We ran HSE12s on monoclinic BaBiO3 (space group C2/m) (under biaxial strain of +2% in the (001) plane) and found that its volume is 17 Å^3/atom. As measured, unstrained BaBiO3 (C2/m) has a volume of 16.35 Å³/atom (diffraction).
When RbCdBiF6 (space group P312) is calculated with r2SCAN, the volume is 21 Å^3/atom.
When ZrSnO4 (space group I-4m2) (under biaxial strain of +2.4% in the (001) plane) is calculated with HSE06+BSE, the ground-state direct-exciton binding energy is 0.437 eV, the first bright exciton energy EX is 4.582 eV and the index of refraction at 589 nm (excitons included) is 2.100.
We ran rMS-RPBEl on NbW2CN2 (space group Amm2) (remark: doubtful: it includes the strain energy of another functional's geometry) and found that its formation energy from the elements is -0.3 eV atom⁻¹.